According to DFT-LDA, a tungsten dopant on a niobium site in orthorhombic Cs2AgNbSe4 [Fddd] (1/4 substitution) has a total spin magnetic moment of the cell of 1 Bohr magnetons and a maximum spin magnetic moment on a single atom of 0.648 Bohr magnetons.
According to HSE06 hybrid DFT, a neutral arsenic monovacancy in tetragonal La2AsSe [P4/mmm] (32-atom supercell, elemental reference states) (remark: doubtful: it includes the strain energy of another functional's geometry) has a defect formation enthalpy ΔH_f of 4.01 eV.
According to r2SCAN meta-GGA, rhombohedral Tl2O6BrCl [R3m] has a static dielectric constant of 16.9.
At the HSE06 hybrid DFT level, cubic NiBiSe(001) [P2_13] (9.2 Å slab) shows a calculated band gap of 0.00 eV.
At the r2SCAN meta-GGA level, a germanium dopant on a niobium site in cubic BaNbO3 (1/8 substitution) shows an a of 4.079 angstrom, an avg. dopant–NN distance (6 neighbors) of 1.946 angstrom and a relative change in volume per atom of -1.521 %.
As measured, undoped CdGa2O4 (Fd-3m) has a band gap of 3.5 eV (powder, diffuse reflectance). At the HSE06 hybrid DFT level, a fluorine dopant on an oxygen site (site 1 of 3) in orthorhombic cadmium gallium oxide [Ama2] (1/24 substitution) shows a calculated width of the largest electronic gap close to E_F of 2.603 eV and a calculated E_gap (HOMO-LUMO) of 0.000 eV.
At the DFT-LDA level, monoclinic Ba2Sr2ZnHgBi4 [Cm] (remark: doubtful: it includes the strain energy of another functional's geometry) shows a formation energy per atom of -0.79 eV per atom.
According to HSE06 hybrid DFT, As substituting for Ge (next to 1 Ge, 3 Rh and 5 Y) in Y3RhGe3 [P-1] (1 in 12) (remark: doubtful: it includes the strain energy of another functional's geometry) has an energy of substitution of -0.53 eV.
At the r2SCAN meta-GGA level, a palladium dopant on a zinc site in monoclinic zinc tungsten oxide (1/4 substitution) shows an a of 4.702 angstrom, a unit-cell edge length b of 5.768 angstrom, a length of lattice vector c of 4.947 angstrom, an avg. dopant–NN distance (6 neighbors) of 2.172 angstrom and a relative change in volume per atom of 2.057 %.
According to r2SCAN meta-GGA, a rhodium dopant on a copper site in stannite-type CZGS (1/8 substitution) has an energy of substitution of 1.61 eV.
At the r²SCAN+D3(BJ)-ATM level, trigonal Ba7Sr4Ca(10-10) [P-3m1] (11.7 Å slab) shows a WF of 2.41 eV.
At the r2SCAN meta-GGA level, In substituting for Ni (site 2 of 2) in Ni3V2O8 [Cmce] (1 in 6) shows a total spin magnetic moment of the cell of 9 Bohr magnetons and a maximum spin magnetic moment on a single atom of 1.605 Bohr magnetons.
At the r²SCAN+D3(BJ) level, orthorhombic CsKPb2Br6 [Amm2] shows a formation energy per atom of -1.65 eV per atom.
At the PBEsol+DMFT level, monoclinic MnW3B8 [Pm] shows a maximum dynamically screened moment of a d shell in the paramagnetic state of 1.189 Bohr magnetons, a largest unscreened (instantaneous) d-shell local moment of 2.302 Bohr magnetons and a quasiparticle mass enhancement factor m*/m_b of 1.688.
According to EAM (force field), tetragonal TaAu2Cu [P4/mmm] (remark: doubtful: it relaxed to a cell whose proportions differ from the given one's by over 8%) has an elastic tensor component C44 of 61.33 GPa, a ν (Hill average) of 0.421, an isotropic aggregate V_P of 3.055 km/s, a polycrystalline shear wave velocity of 1.128 km/s and an elastic-constant Debye temperature T_D of 149.9 K.
According to MACE-MPA-0 (machine-learned potential), a 2D form of rhombohedral ErHCl [R-3m] (1L nanosheet) (remark: doubtful: it includes the strain energy of another functional's geometry) has a formation energy per atom of -1.45 eV per atom.